Within r2SCAN meta-GGA, U3Si2B4 in Cmmm is found to have a site magnetic moment (max.) of 1.35 Bohr magnetons, a magnetization of 0.00 T, an absolute DOS spin polarization at E_F of 0.0 % and an energy of the lowest non-ferromagnetic order relative to the ferromagnetic state of -9.3 meV per magnetic atom.
Within r2SCAN meta-GGA, Ra3CeNiO6 in R-3c is found to have a site magnetic moment (max.) of 1.60 Bohr magnetons, a magnetization of 0.00 T and an energy of the lowest non-ferromagnetic order relative to the ferromagnetic state of -1 meV per magnetic atom.
Within r2SCAN meta-GGA, cubic PbVO3 is found to have a site magnetic moment (max.) of 0.87 Bohr magnetons, a magnetization of 0.20 T, an absolute DOS spin polarization at E_F of 100 % and an energy of the lowest non-ferromagnetic order relative to the ferromagnetic state of 14.4 meV per magnetic atom.
Within r2SCAN meta-GGA, NaFeAs in P4/nmm is found to have a site magnetic moment (max.) of 2.96 Bohr magnetons, a magnetization of 0.00 T and an energy of the lowest non-ferromagnetic order relative to the ferromagnetic state of -271.8 meV per magnetic atom. As measured, it has an ordered moment of 0.28 μB (powder, for Fe, 23Na NMR lineshape at low temperature).
Within r2SCAN meta-GGA, LiCeMgAu in P4/nmm is found to have a site magnetic moment (max.) of 1.02 Bohr magnetons and an absolute DOS spin polarization at E_F of 0.0 %.
Within r2SCAN meta-GGA, ScNbGe in Pnma (remark: the magnetic order is undecided) is found to have a site magnetic moment (max.) of 0.18 Bohr magnetons, a magnetization of 0.12 T, an absolute DOS spin polarization at E_F of 13 % and an energy of the lowest non-ferromagnetic order relative to the ferromagnetic state of 3 meV per magnetic atom.
Within r2SCAN meta-GGA, Li3RuRh in R3m (remark: the magnetic order is undecided) is found to have a site magnetic moment (max.) of 0.78 Bohr magnetons, a magnetization of 0.08 T, an absolute DOS spin polarization at E_F of 19 % and an energy of the lowest non-ferromagnetic order relative to the ferromagnetic state of 1 meV per magnetic atom.
Within r2SCAN meta-GGA, TiFeCo2P2 in I-42d is found to have a site magnetic moment (max.) of 3.06 Bohr magnetons, a magnetization of 0.60 T, an absolute DOS spin polarization at E_F of 100 % and an energy of the lowest non-ferromagnetic order relative to the ferromagnetic state of 111 meV per magnetic atom.